DFT results

The (110) surface of Pb4SnSeTe4 [I4mm] (12.7 Å film) was studied in r²SCAN, where its IP equals 4.45 eV.

A 2D form of ZrSn₂Se₆ was studied in r²SCAN, where its IP equals 6.47 eV.

Within r²SCAN, the (11-20) surface of NaHS [R3m] (11.1 Å film) is found to have an IP of 5.64 eV.

The (100) face of ordered Sn₀.₈Ge₀.₂Te [#79] (4.9 Å thick film) was studied in HSE, where its IP equals 4.57 eV.

A 2D form of ordered Sn₀.₅Ge₀.₅Bi₂Te₄ [#10] (1L) was studied in rVV10, where its IP equals 5.17 eV.

Within LDA, a 2D form of ordered Zr₀.₇₅Ti₀.₂₅S₂ is found to have an IP of 6.49 eV.

The (11-20) face of RbHgTlCl₆ [#149] (13.6 Å thick film) was studied in GGA-PBEsol, where its IP equals 7.41 eV.

The (11-20) surface of SrTiO3 [R-3] (10.7 Å film) was studied in r²SCAN, where its IP equals 6.00 eV. In the lab, SrTiO3 (cubic perovskite, Pm-3m) shows an ionisation energy of 7.5 eV ((001) face, photoelectron spectroscopy).

The (001) surface of SrV2O6 [C2/c] (8.4 Å film) was studied in GGA-PBEsol, where its IP equals 6.64 eV.

Within HSE, the (001) surface of Cr2TeO6 [P42/mnm] (4.6 Å film) is found to have an IP of 5.80 eV.

Within r2SCAN+D3(BJ), a sheet of MgWO4 [C2/c] (2 layers) is found to have an IP of 8.79 eV.

Within r2SCAN+rVV10, a 2D form of La₂PbI₂ [#164] (2 layers thick) is found to have an IP of 4.54 eV.

Within GGA-PBEsol, the (010) face of ordered Ga₀.₆Al₀.₄As₀.₈Sb₀.₂ [#8] (4.1 Å thick film) is found to have an IP of 5.28 eV.

Within LDA, the (11-20) surface of TiSi2C3 [P3m1] (6.3 Å film) is found to have an IP of 4.64 eV.

The (100) face of Ca₄BiTe₂Br [#139] (6.3 Å thick film) was studied in HSE, where its IP equals 4.68 eV.

Within HISS+SOC, a 2D form of AsSe₂ [#12] (3 layers thick) is found to have an IP of 5.32 eV.

The (11-20) face of AgBr₃ [#166] (8.4 Å thick film) was studied in SCAN+rVV10, where its IP equals 6.61 eV.

Within r²SCAN, the (100) face of magnesium titanate (MgTiO₃) [#2] (10.0 Å thick film) is found to have an IP of 5.83 eV.

Within r²SCAN, the (10-10) surface of Na3Ba3As2Bi [P-62m] (7.1 Å film) is found to have an IP of 2.23 eV.

Within SOGGA, the (10-10) face of Cs₂ThI₆ [#164] (7.2 Å thick film) is found to have an IP of 5.56 eV.

The (0001) face of lanthana (La₂O₃) [#167] (5.1 Å thick film) was studied in HSE, where its IP equals 4.12 eV.

A sheet of WMoVSe6 was studied in HSEsol (remark: doubtful: the k-mesh, or the interpolation on it, may be too coarse), where its IP equals 5.90 eV.

Within r²SCAN, the (10-10) face of ordered Sc₀.₅Ga₀.₅N [#166] (4.5 Å thick film) is found to have an IP of 3.04 eV.

The (11-20) surface of BaOsCoO6 [P312] (5.1 Å film) was studied in HSE, where its IP equals 7.23 eV.